Computed values

Crystal  Space group  Case  Method  Remark  Result  measured
RbNaZn2P2  P4mm  -  r2SCAN  doubtful: two programs disagree under PBEsol  mean electronic relative permittivity 7.480; long-wavelength refractive index (mean over directions) 2.735  -
Ti2CuGe  P4/mmm  -0.5% biaxial strain in the (001) plane  PBEsol  without LO-TO splitting  top optical phonon 330 cm⁻¹  -
ordered Mg0.25Zn0.75S0.5Se0.5  R3m, #160  +0.5% uniaxial strain along [0001]  HSE06  -  theoretical band gap 2.6 eV  -
Sc3As2Se  Immm, #71  -  PET-OMAD-S (machine-learned potential)  -  bulk modulus 86 GPa  -
Sr2TeI2  P-3m1, #164  +2% biaxial strain in the (0001) plane, other dimensions held  HSE06+D3  -  theoretical smallest direct gap 4.194 eV; energy relative to the unstrained cell 4.005 meV/atom; mean in-plane stress, positive in tension 0.798 GPa  -
pyrochlore Sc2Si2O7  Fd-3m  -1% biaxial strain in the (111) plane  rigid-ion Morse (force field)  -  volume 10 Å³ per atom  unstrained Sc2Si2O7 (C2/m): volume 11.47 Å³/atom (diffraction)
ordered Cd0.25Hg0.5Mg0.25S0.25Se0.75  Pm, #6  -  r2SCAN  -  volume 28 Å³ per atom  -
Hf2TaSe4Te2  C2/m, #12  -  r2SCAN+D3(BJ)  -  volume 26 Å³ per atom  -
NiZnTe  F-43m  -  PBEsol  -  elastic constant C44 37.79 GPa; Drude plasma energy (mean over directions) 3.695 eV; resistivity times mean free path, ρλ (mean over directions) 20.37 10⁻¹⁶ Ω m²; Poisson's ratio (Hill average) 0.352; longitudinal speed of sound in a polycrystal 4.317 km/s; transverse speed of sound in a polycrystal 2.062 km/s  -
W3Te  Pm-3n, #223  -  LDA  -  bulk modulus 258 GPa  -
La3Y3InGa2Ge3  C2, #5  -3% biaxial strain in the (001) plane  PBEsol  without LO-TO splitting  top optical phonon 214 cm⁻¹  -
Al4NPAs2  I-4  -  LDA  -  theoretical band gap 0.8 eV  -
TiAuB  P-3m1  -  PBEsol  -  resistivity at 300 K 35 μΩ cm  -
ordered Ta0.5Nb0.5Ru2Ir  I4/mmm, #139  -  SevenNet-0 (machine-learned potential)  -  energy of formation -0.4 eV per atom  -
ordered ZnS0.6Te0.4  C2, #5  -1.5% uniaxial strain along [010]  PBEsol  -  lowest optical phonon at the zone centre (negative if imaginary) 72.53 cm⁻¹  -
NaSr2RbCl6  R3  -  PBEsol  -  bulk modulus 22 GPa  -